Simulation summary

CaZnZrS$_4$ (space group P4$_1$22) by r2SCAN => formation energy -1.69 eV/atom
Mn(SO4)F (space group P-1) by r2SCAN+U => formation energy -1.89 eV/atom
GaRuO4 (space group I41md) by r2SCAN => formation energy -1.47 eV/atom
MgInN (space group P4/nmm) by r2SCAN => formation energy -0.51 eV/atom
Al$_2$S$_3$ (space group I$\bar{4}$2d) by r2SCAN => formation energy -1.16 eV/atom; vs measured: Al2S3 (P61): formation enthalpy -172.9 kcal/mol (298 K, combustion microbomb calorimetry)
Sr$_2$AlIrS$_5$ (space group Cmcm) by r2SCAN => formation energy -1.44 eV/atom
BeS (space group P6$_3$mc) by r2SCAN => formation energy -1.22 eV/atom; vs measured: BeS (F-43m): formation enthalpy -233 kJ/mol, or -1.21 eV/atom (298 K, thermochemical tables)
Cr2SiO4 (space group Fddd) by r2SCANh => formation energy -2.45 eV/atom
Cu$_2$Co$_2$O$_3$ (space group Amm2) by r2SCAN+U => formation energy -0.81 eV/atom
Zr$_2$Ta$_2$Mn$_3$ (space group P6/mmm) by r2SCAN => formation energy -0.09 eV/atom
Ta$_{12}$O$_{11}$ (space group I4/mmm) by r2SCAN => formation energy -2.01 eV/atom
Rb$_3$Na$_2$SiP$_3$ (space group Ibam) by LAK => formation energy -0.53 eV/atom